{"compound": "GaAlAsSb", "space_group": "No. 156", "system": "[0001] axis strained uniaxially by +1.6%", "method": "r²SCAN", "minimum optical phonon frequency ω_min at the Γ point (imaginary modes negative) [cm^-1]": 59.43}
{"compound": "rutile MoO2", "space_group": "P42/mnm", "method": "WC", "largest atomic spin magnetic moment [μB]": 1.355}
{"compound": "WTeO6", "space_group": "No. 123", "method": "PET-OMat-S (machine-learned potential)", "remark": "without LO-TO splitting", "ω_max(Γ) [cm^-1]": 894}
{"compound": "Al2NP", "space_group": "No. 156", "system": "+1% biaxial strain in (0001), no Poisson relaxation", "method": "SevenNet-l3i5 (machine-learned potential)", "remark": "without LO-TO splitting", "ω_max(Γ) [cm^-1]": 609}
{"compound": "LuNi2Si2 (lutetium nickel silicide)", "space_group": "No. 139", "system": "(001) biaxial strain, ε = -1%", "method": "PET-MAD-S 1.6 (machine-learned potential)", "energy relative to the unstrained structure [meV per atom]": 1.728, "mean biaxial stress (tension positive) [GPa]": -1.991}
{"compound": "MnFeIn4O8", "space_group": "F-43m", "system": "+2% biaxial strain in the (001) plane, other dimensions held", "method": "PW91", "remark": "not the ground state; doubtful", "average DOS within approximately ±0.4 eV of the Fermi level [states/eV per atom]": 0.228, "electron spin polarization in an energy window around E_F [%]": -89.89}
{"compound": "ZrCuPb intermetallic", "space_group": "No. 194", "method": "GGA-PBE", "remark": "doubtful", "average DOS within approximately ±0.2 eV of the Fermi level [states/eV per atom]": 0.350}
{"compound": "NaLaSn2O6 (sodium lanthanum tin oxide)", "space_group": "No. 123", "method": "r²SCAN", "computed bandgap energy [eV]": 2.41}
{"compound": "copper disulfide (CuS2)", "space_group": "No. 58", "method": "r²SCAN+D3(BJ)", "remark": "doubtful: it includes the strain energy of another functional's geometry", "relative total energy (Pa-3 phase taken as zero) [meV per atom]": -0.92}
{"compound": "LiBSe2", "space_group": "Cm", "system": "at 5 GPa", "method": "PET-OMat-S (machine-learned potential)", "mean atomic volume [Å³/atom]": 17.3}
{"compound": "LiTa2O5", "space_group": "Pmmn", "system": "on the lattice of LiV2O5", "method": "r²SCAN+rVV10", "computed bandgap energy [eV]": 0.00}
{"compound": "zirconium nickel tin half-Heusler", "system": "+2% biaxial strain in (001), no Poisson relaxation", "method": "PET-MAD-S 1.6 (machine-learned potential)", "remark": "without LO-TO splitting", "ω_max(Γ) [cm^-1]": 207}
{"compound": "SnGeTe2", "system": "two-dimensional (2D) nanosheet, in-plane ε_xx = ε_yy = +4%", "method": "HSE06", "remark": "doubtful", "conduction band minimum below the vacuum level [eV]": 3.30}
{"compound": "SnSi3O8", "space_group": "No. 71", "system": "(010) biaxial strain, ε = -3%", "method": "GGA-PBEsol", "unit cell dimension a [angstrom]": 5.486, "b-axis length [angstrom]": 6.142, "length of lattice vector c [angstrom]": 6.064, "D_calc [g/cm³]": 5.379, "mean distance to the closest neighbouring atom [angstrom]": 1.773, "min. Si–1NN distance [angstrom]": 1.739}
{"compound": "Ag3Cu3Sn2 intermetallic", "space_group": "No. 6", "system": "+1.6% strain along [001], no Poisson relaxation", "method": "GGA-PBEsol", "mean distance to the closest neighbouring atom [angstrom]": 2.749, "min. Sn–1NN distance [angstrom]": 2.761, "maximum first-shell Sn–neighbour separation r_max [angstrom]": 3.074}
{"compound": "Mn6Zn2BN", "space_group": "No. 123", "method": "r²SCAN", "total magnetic moment per atom [μB/atom]": 1.89}
{"compound": "Ti5CoSb2", "space_group": "I4/mcm", "system": "+3% biaxial strain in the (100) plane, other dimensions held", "method": "PET-OMAD-S (machine-learned potential)", "energy relative to the unstrained structure [meV per atom]": 23.36, "mean biaxial stress (tension positive) [GPa]": 6.945}
{"compound": "YScGa2O6 (yttrium scandium gallium oxide)", "space_group": "No. 146", "method": "MACE-MPA-0 (machine-learned potential)", "formation energy [eV per atom]": -2.76}
{"compound": "potassium chloride (KCl)", "system": "pressurized to 3 GPa", "method": "PET-OMat-S+D3(BJ) (machine-learned potential)", "mean atomic volume [Å³/atom]": 27.3, "experiment": "KCl (Fm-3m) at ambient pressure: volume = 30.94 Å³/atom (diffraction)"}
{"compound": "LiBGeO4", "space_group": "No. 82", "method": "GGA-PBEsol", "conduction-band effective mass [m_e]": 0.59}
{"compound": "ScInN2 (scandium indium nitride)", "space_group": "No. 12", "method": "GGA-PBEsol", "directional harmonic mean hole mass ⟨1/m_h*⟩⁻¹ [m_e]": 0.526}
{"compound": "MnIn2TiO6 (manganese indium titanium oxide)", "space_group": "No. 187", "method": "LDA", "total magnetic moment per atom [μB/atom]": 0.35}
{"compound": "Sn2Ge2SSe3", "space_group": "R-3m", "system": "+2.4% biaxial strain in the (0001) plane", "method": "GGA-PBE", "energy relative to the unstrained structure [meV per atom]": 7.634, "mean biaxial stress (tension positive) [GPa]": 2.015}
{"compound": "arsenic triselenide (As2Se3)", "system": "two-dimensional (2D) nanosheet", "method": "r²SCAN", "computed direct band gap [eV]": 1.767}